First-principles data

DFT (r2SCAN) gives SnSr2Te5 (No. 8) a volume per atom of 36.4 A^3/atom. MACE-MPA-0 (machine-learned potential) gives Cr7Se8 (No. 12) a volume per atom of 19.5 A^3/atom. As measured, it has a volume of 18.64 Å³/atom (diffraction). DFT (PBEsol) gives Hf4Co3Au (Pm) a volume per atom of 16.4 A^3/atom. DFT (r2SCAN) predicts that Zn2HgCdS4 (No. 121) (+2% strain applied along the [001] axis) has a volume per atom of 22.5 A^3/atom. DFT (PBEsol) predicts that BiHfBa2O6 (No. 12) has a volume per atom of 15.5 A^3/atom. PET-MAD-S 1.6 (machine-learned potential) predicts that AlB4N5 (No. 82) (-3% strain applied along the [001] axis) has a volume per atom of 6.6 A^3/atom. SevenNet-0 (machine-learned potential) predicts that Al9Cu4Co2 (No. 164) has a volume per atom of 14.4 A^3/atom. PET-OMat-S (machine-learned potential) predicts that Al2PtRh (No. 123) has a volume per atom of 14.1 A^3/atom. optB88-vdW predicts that high quartz (silica) (-1.6% strain applied along the [0001] axis) has a volume per atom of 13.8 A^3/atom. Measurements on unstrained SiO2 (P6222) find a volume of 13.23 Å³/atom (diffraction). hybrid DFT (HSE06) gives Mg3Al3Si2TaO14 (No. 150) a volume per atom of 10.6 A^3/atom. DFT (PBEsol) gives Ni4SrBa3O8 (No. 44) (+0.5% strain applied along the [001] axis) a volume per atom of 15.1 A^3/atom. DFT (r2SCAN) gives Au4Hf (No. 87) a volume per atom of 17.8 A^3/atom. DFT (r2SCAN) predicts that Ba2MnMoO6 (Fm-3m) (remark: doubtful) has a volume per atom of 13.7 A^3/atom. When it is measured, the volume is 13.69 Å³/atom (diffraction). DFT (PBEsol) predicts that Sn5Zn2Se3Te4 (Imm2) has a volume per atom of 26.7 A^3/atom. PET-OMat-S (machine-learned potential) predicts that TiHf4C5 (No. 166) has a volume per atom of 12.1 A^3/atom. DFT (r2SCAN) gives Sr2IrO4 (I4/mmm) a volume per atom of 14.0 A^3/atom. When Sr2IrO4 (I41/acd) is measured, the volume is 13.89 Å³/atom (diffraction).